First-principles data

crystal; space group; system; functional; result; measured
FeCoPdNi; Pmmm; -; r²SCAN; "density of states within about 0.2 eV of the Fermi level 0.450 states/eV per atom; mean Fermi velocity 4.928 10⁵ m/s; spin polarisation near the Fermi level -37.58 %; largest spin moment on one atom 3.117 μB"; -
TaWSe4; P-6m2; -; r²SCAN; density of states within about 0.2 eV of the Fermi level 0.423 states/eV per atom; -
YTiO3; Pm-3m, cubic; -; SCAN; density of states within about 0.2 eV of the Fermi level 0.371 states/eV per atom; -
Mg2YPO2; I4/mmm, tetragonal; on the lattice of Mg2ScPO2; GGA-PBEsol; density of states within about 0.2 eV of the Fermi level 0.020 states/eV per atom; -
RuVO4; Cmmm, orthorhombic; -; revPBE; density of states within about 0.2 eV of the Fermi level 0.568 states/eV per atom; -
VTi3Si2Ge2; Pm, monoclinic; +2.4% biaxial strain in the (010) plane, other dimensions held; GGA-PBEsol; "density of states within about 0.2 eV of the Fermi level 0.555 states/eV per atom; energy relative to the unstrained cell 16.61 meV/atom; mean in-plane stress, positive in tension 7.290 GPa"; -
Pb2HfNbO6; R3m, rhombohedral; -; vdW-DF-cx; density of states within about 0.2 eV of the Fermi level 0.404 states/eV per atom; -
Ca2TaSnO6; P4/mmm; -; GGA-PBE; density of states within about 0.2 eV of the Fermi level 0.186 states/eV per atom; -
delta-YH2; Fm-3m; -; GGA-PBEsol; "density of states within about 0.2 eV of the Fermi level 0.227 states/eV per atom; mean Fermi velocity 6.314 10⁵ m/s; shear modulus (Hill average) 52.53 GPa; Young's modulus (Hill average) 131.3 GPa; elastic constant C11 132.3 GPa; elastic constant C12 64.86 GPa"; shear modulus = 56.6 GPa (polycrystal, resonant ultrasound spectroscopy), Young's modulus = 139 GPa (polycrystal, resonant ultrasound spectroscopy)
Fe4Co3Pd; Im-3m; on the lattice of Fe4Co3Ni; GGA-PBEsol; "density of states within about 0.2 eV of the Fermi level 1.036 states/eV per atom; spin polarisation near the Fermi level -71.36 %; shear modulus (Hill average) 57.60 GPa; Young's modulus (Hill average) 161.5 GPa; elastic constant C11 282.4 GPa; elastic constant C12 269.5 GPa"; -
Hf2TiNbN4; Cmmm, orthorhombic; +1% biaxial strain in the (001) plane; LDA; density of states within about 0.2 eV of the Fermi level 0.404 states/eV per atom; -
ordered Ga0.5Al0.5P0.5Sb0.5; R3m, rhombohedral; -; r2SCAN+rVV10; density of states within about 0.2 eV of the Fermi level 0.018 states/eV per atom; -
ZrCS; C2/m, monoclinic; -2% biaxial strain in the (001) plane; AM05; density of states within about 0.2 eV of the Fermi level 0.303 states/eV per atom; -
InGaNSb; Pmm2, orthorhombic; -; r²SCAN; "density of states within about 0.2 eV of the Fermi level 0.273 states/eV per atom; mean Fermi velocity 7.800 10⁵ m/s"; -
Cu; Fm-3m; -; GGA-PBEsol; "density of states within about 0.2 eV of the Fermi level 0.296 states/eV per atom; mean Fermi velocity 10.99 10⁵ m/s; shear modulus (Hill average) 58.80 GPa; Young's modulus (Hill average) 157.7 GPa; elastic constant C11 205.5 GPa; elastic constant C12 145.5 GPa"; shear modulus = 45 GPa (approximate), Young's modulus = 125 GPa (fcc, 298 K), C11 = 176.2 GPa (single crystal, extrapolated to 0 K), C12 = 122 GPa (cubic, 298 K)
CoFe; C2/m, monoclinic; -; r²SCAN; "density of states within about 0.2 eV of the Fermi level 0.503 states/eV per atom; spin polarisation near the Fermi level -48.66 %; largest spin moment on one atom 2.958 μB"; CoFe (Pm-3m): ordered moment = 2.8 μB (for Fe, ordered alloy, approximate, neutron diffraction and magnetization)
ScGaAl2P4; P4/mmm, tetragonal; -; r²SCAN; density of states within about 0.2 eV of the Fermi level 0.249 states/eV per atom; -
HfSnSe4; P4/mmm, tetragonal; at 2 GPa; LDA; density of states within about 0.2 eV of the Fermi level 0.578 states/eV per atom; -
ordered Sn0.375Ge0.625; Pm, monoclinic; +0.5% biaxial strain in the (001) plane; GGA-PBEsol; "density of states within about 0.2 eV of the Fermi level 0.122 states/eV per atom; energy relative to the unstrained cell 0.360 meV/atom; mean in-plane stress, positive in tension 0.538 GPa"; -
CaFeCoP2; I-4m2, tetragonal; on the lattice of CaFeCoAs2; GGA-PBE; density of states within about 0.2 eV of the Fermi level 0.652 states/eV per atom; -
WReS2Se2; P-6m2, hexagonal; -0.8% biaxial strain in the (11-20) plane; PBE+D3(BJ); "density of states within about 0.2 eV of the Fermi level 0.366 states/eV per atom; energy relative to the unstrained cell 1.317 meV/atom; mean in-plane stress, positive in tension -1.277 GPa"; -
MoP; I41md, tetragonal; on the lattice of TaP; GGA-PBE; "density of states within about 0.2 eV of the Fermi level 0.697 states/eV per atom; mean Fermi velocity 3.564 10⁵ m/s"; -
WS3; Pm-3m; -; LDA; "density of states within about 0.2 eV of the Fermi level 0.616 states/eV per atom; mean Fermi velocity 5.748 10⁵ m/s"; -
1T-TiSe2; -; -1% biaxial strain in the (0001) plane; LDA; "density of states within about 0.2 eV of the Fermi level 0.331 states/eV per atom; mean Fermi velocity 4.464 10⁵ m/s"; -